Calculated properties

CrTe2 [Pa-3] was studied in DFT-r2SCAN, where its average volume per atom equals 25.4 A^3/atom.
Within DFT-r2SCAN, Al2ZrO5 [Pbam] is found to have a density of 4.83 g/cm³, an energy relative to competing phases of 64 meV atom⁻¹ and a cohesive energy of the solid of 6.79 eV atom⁻¹.
Within DFT-r2SCAN, the (110) surface plane of copper antimony diselenide (CuSbSe2) [Cmc21, no. 36] is found to have a surface energy per unit area of 0.24 J/m2.
Within r²SCAN+rVV10, HgSbSe [R-3m, no. 166] is found to have an E_form of -0.02 eV atom⁻¹.
Within r²SCAN+U, Sr3NiO5 [P-1, no. 2] is found to have an E_form of -2.36 eV atom⁻¹.
Within r²SCAN+U, Mg5Mn3O8 [R-3m, no. 166] is found to have a shear modulus μ of 102 GPa and an elastic modulus of 254 GPa.
Cu2ZnGe2 [P-3m1] was studied in DFT-r2SCAN, where its average volume per atom equals 16.5 A^3/atom.
Within DFT-HSE06, BaSrCa2Re4O12 [P42mc, no. 105] is found to have a calculated band gap of 2.57 eV.
Within DFT-r2SCAN, MoCuSi2 [P4/nmm] is found to have an E_form of -0.22 eV atom⁻¹.
Within DFT-r2SCAN, Ge2C [Cmmm] is found to have a density of 4.37 g/cm³, an energy relative to competing phases of 344 meV atom⁻¹, a cohesive energy of the solid of 4.78 eV atom⁻¹ and a total DOS at the Fermi energy of 0.19 per eV per atom.
BiSbS3 [Pnma, no. 62] was studied in HSE06, with r²SCAN's spin-orbit correction, where its calculated energy gap of the cell's light-absorbing material equals 1.31 eV.
calcium carbide (CaC2) [C2/m, no. 12] was studied in DFT-r2SCAN, where its E_form equals -0.14 eV atom⁻¹. As measured, CaC2 (α) has a formation enthalpy of -62.8 kJ/mol (298 K).
Mo13P3N12 [P-62m, no. 189] was studied in r²SCAN+rVV10, where its largest atomic magnetic moment equals 1.17 Bohr magnetons, its saturation magnetization equals 0.00 T, its unsigned degree of spin polarisation at E_F equals 0.00 % and its magnetic energy difference ΔE = E_other − E_FM (lowest-energy other order) equals -157.7 meV per magnetic atom.
NiSiO4 [Cmcm] was studied in r²SCAN+U, where its largest atomic magnetic moment equals 0.88 Bohr magnetons, its saturation magnetization equals 0.25 T, its unsigned degree of spin polarisation at E_F equals 26 % and its magnetic energy difference ΔE = E_other − E_FM (lowest-energy other order) equals 16 meV per magnetic atom.
Within DFT-r2SCAN, Ta2V4InSn [P4/mmm, no. 123] is found to have a density of 9.95 g/cm³, an energy relative to competing phases of 35 meV atom⁻¹, a cohesive energy of the solid of 5.13 eV atom⁻¹ and a total DOS at the Fermi energy of 0.75 per eV per atom.
NiPd2O3 [Pm, no. 6] was studied in r²SCAN+U, where its total magnetic moment per atom equals 0.02 μ_B/atom.
Within DFT-r2SCAN, CsK6NaGe4Si4 [P21/c, no. 14] is found to have a density of 2.30 g/cm³, an energy relative to competing phases of 74 meV atom⁻¹ and a cohesive energy of the solid of 2.72 eV atom⁻¹.
Within r²SCAN+rVV10, the (110) surface plane of Heusler Ba2HgSn is found to have a surface energy per unit area of 0.62 J/m2.
Within r²SCAN+U, CaCu3Os4O12 [Im-3, no. 204] is found to have a largest atomic magnetic moment of 0.91 Bohr magnetons, a saturation magnetization of 0.00 T, an unsigned degree of spin polarisation at E_F of 0.00 % and a magnetic energy difference ΔE = E_other − E_FM (lowest-energy other order) of -6 meV per magnetic atom.
sodium hexafluoroantimonate (NaSbF6) [P21/c, no. 14] was studied in DFT-r2SCAN, where its bulk modulus B_0 equals 8 GPa.
Within r²SCAN+rVV10, Zn2GaO3(NO3) [P-1, no. 2] is found to have an E_form of -1.27 eV atom⁻¹.
Within r²SCAN+rVV10, AlGe5Bi2 [Cm, no. 8] is found to have a total magnetic moment per atom of 0.00 μ_B/atom.
aluminum phosphate (AlPO4) [Imm2, no. 44] was studied in DFT-r2SCAN, where its average volume per atom equals 20.8 A^3/atom. As measured, AlPO4 (P3121) has a volume of 12.89 Å³/atom (diffraction).
Within DFT-r2SCAN, Ni3GaSi2 [P6/mmm] is found to have an E_form of -0.46 eV atom⁻¹.
Within r²SCAN+rVV10, Sn2SiTe6 [Cm] is found to have an average volume per atom of 32.7 A^3/atom.
KGa3Te8Cl12 [R32] was studied in r²SCAN+rVV10, where its total magnetic moment per atom equals 0.00 μ_B/atom.
BeMn3O4 [Pmn21, no. 31] was studied in r²SCAN+U, where its density equals 4.36 g/cm³ and its energy relative to competing phases equals 44 meV atom⁻¹.
BiAlSe2F4 [P21/c] was studied in r²SCAN+rVV10, where its E_form equals -2.43 eV atom⁻¹.
PaPt3B2 [Cmmm, no. 65] was studied in DFT-r2SCAN, where its density equals 16.16 g/cm³, its energy relative to competing phases equals 352 meV atom⁻¹, its cohesive energy of the solid equals 6.36 eV atom⁻¹ and its total DOS at the Fermi energy equals 0.81 per eV per atom.
Ta2Zn4N [P-6] was studied in DFT-PBEsol, where its density equals 11.15 g/cm³ and its total DOS at the Fermi energy equals 0.28 per eV per atom.
Within DFT-r2SCAN, In3SnGeBiAs2 [R3m, no. 160] is found to have an average volume per atom of 31.0 A^3/atom.
Within r²SCAN+rVV10, Bi2SnSe4 [R-3m, no. 166] is found to have a bulk modulus B_0 of 37 GPa.